Simulation summary

With DD-r²SCANH with spin-orbit coupling, we obtain for In2 S2 Se2 Sr1 [F222, orthorhombic] a calculated band gap of 3.42 eV.

With HSE06+D3, we obtain for Bi2 Pb2 Se3 Te2 [P-3m1, trigonal] a calculated band gap of 0.48 eV.

As measured, HgCl2 (Pnma) has an optical gap of 4.45 eV (300 K, optical absorption edge). Calculations on HgCl2 [P63/mmc] with HSE06+D3 yield a calculated band gap of 4.14 eV.

Calculations on As4 Ba4 Ge1 [P-43n, cubic] with hybrid DFT (HSE06) yield a calculated band gap of 1.47 eV.

Calculations on Al1 Ga3 Se3 Te1 [Cm, monoclinic] with r²SCAN+D4 yield a calculated band gap of 1.21 eV.

With hybrid DFT (HSE06), we obtain for SrScInO4 [Pmc21] a calculated band gap of 4.77 eV.

Calculations on Na4CdP2 [Cc] with G0W0 with spin-orbit coupling yield a calculated band gap of 1.46 eV.

Calculations on Hf6 Pt7 S28 Sn1 [R-3, rhombohedral] with G0W0 with spin-orbit coupling yield a calculated band gap of 1.97 eV.

Calculations on Ge4 Si5 Sn1 [I-4, tetragonal] with hybrid DFT (HSE06) yield a calculated band gap of 1.05 eV.

Calculations on Au3 Sb3 Sc2 [Imm2, orthorhombic] with HSEsol yield a calculated band gap of 0.32 eV.

Calculations on Cu3 Ga2 Zn1 [R3m, rhombohedral] with DFT (r2SCAN) yield a calculated band gap of 0.00 eV.

When PbO (P4/nmm) is measured, the band gap is 1.92 eV (α-PbO litharge, tetragonal). Calculations on litharge (PbO) with hybrid DFT (HSE06) yield a calculated band gap of 1.89 eV.

Calculations on As1 Cl1 F8 [C2/c, monoclinic] with hybrid DFT (HSE06) yield a calculated band gap of 5.71 eV.

With DD-r²SCANH with spin-orbit coupling, we obtain for Cd1 Cs2 Ge1 Te4 [C2, monoclinic] a calculated band gap of 2.15 eV.

When Cu2ZnGeS4 (I-42m) is measured, the band gap is 2.25 eV (stannite, 300 K, direct). Calculations on stannite Cu₂ZnGeS₄ with hybrid DFT (HSE06) yield a calculated band gap of 1.64 eV.

In the lab, Se0.5Te0.5 (alloy, P3121) shows an optical gap of 0.75 eV (approximate, nominal composition, optical absorption). Calculations on Se3 Te3 [R3, rhombohedral] with HSEsol yield a calculated band gap of 1.36 eV.

Calculations on CuMnCrO4 [P4122] with r²SCAN+U yield a calculated band gap of 0.22 eV.

With DD-r²SCANH with spin-orbit coupling, we obtain for Cs2 Ga1 O1 Rb1 S2 [P2₁/c, monoclinic] a calculated band gap of 4.86 eV.

When Se2 Sn1 (CdI2 type, P-3m1) is measured, the band gap is 0.97 eV (single crystal, 300 K, indirect, forbidden transitions, optical absorption edge). With r²SCANh, we obtain for Se2 Sn1 [I-42d, tetragonal] a calculated band gap of 2.29 eV.

Calculations on O5 W1 Zr1 [P-1, triclinic] with r²SCANh yield a calculated band gap of 4.02 eV.

With hybrid DFT (HSE06), we obtain for Er1 O3 Sm1 [Pnma, orthorhombic] (remark: 4f levels left out) a calculated band gap of 6.32 eV.

With hybrid DFT (HSE06), we obtain for Cs2 Hf1 Pd3 Te6 [R-3m, rhombohedral] a calculated band gap of 0.90 eV.

With r²SCAN+rVV10, we obtain for As1 La2 Te1 [P4/mmm, tetragonal] a calculated band gap of 0.00 eV.

Calculations on B4 W1 Y1 [Pbam, orthorhombic] with hybrid DFT (HSE06) yield a calculated band gap of 0.42 eV.

Calculations on Ge1 I1 Rb2 S4 Sb1 [P2₁, monoclinic] with r²SCAN+rVV10 yield a calculated band gap of 2.20 eV.

Calculations on Ga4 Ge2 Hf3 O16 [C2/m, monoclinic] with hybrid DFT (HSE06) yield a calculated band gap of 4.46 eV.

With hybrid DFT (HSE06), we obtain for In1 K1 S2 [R-3m, rhombohedral] a calculated band gap of 3.01 eV.

Calculations on KDy2CuO4 [P-3m1] with r²SCAN+U (remark: 4f levels left out) yield a calculated band gap of 3.44 eV.

Calculations on Mg1 Sb2 Sn1 [I-42d, tetragonal] with hybrid DFT (HSE06) yield a calculated band gap of 0.96 eV.

With hybrid DFT (HSE06), we obtain for Al5 La2 O24 Sr6 Ta3 [R-3m, rhombohedral] a calculated band gap of 4.99 eV.

Calculations on K1 Sc4 Te8 Tl1 [R3m, rhombohedral] with DFT-PBEsol yield a calculated band gap of 0.00 eV.

With DD-RSH-CAM with spin-orbit coupling, we obtain for YSF [P-6m2] a calculated band gap of 3.28 eV.